{"formula": "Ni₃SnIn₂", "sg": "P6̄m2", "xc": "r²SCAN", "cell volume per atom [Å^3/atom]": 17.0}
{"formula": "Nb", "case": "at 4 gigapascals", "xc": "vdW-DF-cx", "cell volume per atom [Å^3/atom]": 17.3, "observed": "Nb (Im-3m) at ambient pressure: volume = 18.07 Å³/atom (diffraction)"}
{"formula": "SnSiO4", "sg": "I41/a", "xc": "GGA-PBE", "cell volume per atom [Å^3/atom]": 10.1}
{"formula": "half-Heusler ScAuSn", "case": "at 1 gigapascals", "xc": "r²SCAN", "cell volume per atom [Å^3/atom]": 22.3, "observed": "ScAuSn (F-43m) at ambient pressure: volume = 22.04 Å³/atom (diffraction)"}